DFT results

DFT (r2SCAN) predicts that Ca$_{3}$Al$_{2}$Ge$_{3}$O$_{12}$ garnet has a mean atomic volume of 11 Å³/atom.
r²SCAN+rVV10 predicts that the strontium arsenide SrAs$_{3}$ (C2/m) has a mean atomic volume of 25 Å³/atom.
DFT (r2SCAN) predicts that Pr(OH)3 (P63/m) has a mean atomic volume of 10 Å³/atom.
When Na4Al3Si3O12I (P-43n) is measured, the volume is 16.02 Å³/atom (293 K, diffraction). DFT (r2SCAN) predicts that Na$_{4}$Al$_{3}$Si$_{3}$O$_{12}$I (P$\bar{4}$3n) has a mean atomic volume of 16 Å³/atom.
In the lab, CdCO3 (R-3c) shows a volume of 11.39 Å³/atom (diffraction). DFT (r2SCAN) gives calcite-type CdCO$_{3}$ a mean atomic volume of 12 Å³/atom.
When CrCl3 (P3212) is measured, the volume is 22.60 Å³/atom (diffraction). r²SCAN+U+rVV10 predicts that monoclinic CrCl$_{3}$ has a mean atomic volume of 22 Å³/atom.
DFT (r2SCAN) predicts that Ba$_{7}$Cl$_{2}$F$_{12}$ (P$\bar{6}$) has a mean atomic volume of 19 Å³/atom.
In experiments on Ba2Cu2P2Te2O13 (C2/c), the volume is 13.79 Å³/atom (293 K, diffraction). DFT (r2SCAN) gives Ba2Cu2P2Te2O13 (C2/c) a mean atomic volume of 14 Å³/atom.
Experiment gives TlHg5Cl11 (C2/m) a volume of 27.67 Å³/atom (diffraction). r²SCAN+rVV10 predicts that TlHg5Cl11 (C2/m) has a mean atomic volume of 27 Å³/atom.
Experimentally, PbFe3(PO4)(SO4)(OH)6 (R3m) has a volume of 9.90 Å³/atom (diffraction). r²SCAN+U gives PbFe$_{3}$(PO$_{4}$)(SO$_{4}$)(OH)$_{6}$ (R3m) a mean atomic volume of 10 Å³/atom.
In experiments on NaBe4SbO7 (P63mc), the volume is 8.89 Å³/atom (diffraction). DFT (r2SCAN) gives NaBe4SbO7 (P63mc) a mean atomic volume of 9 Å³/atom.
r²SCAN+U predicts that Ba$_{7}$Fe(BO$_{3}$)$_{6}$ (R$\bar{3}$) has a mean atomic volume of 15 Å³/atom.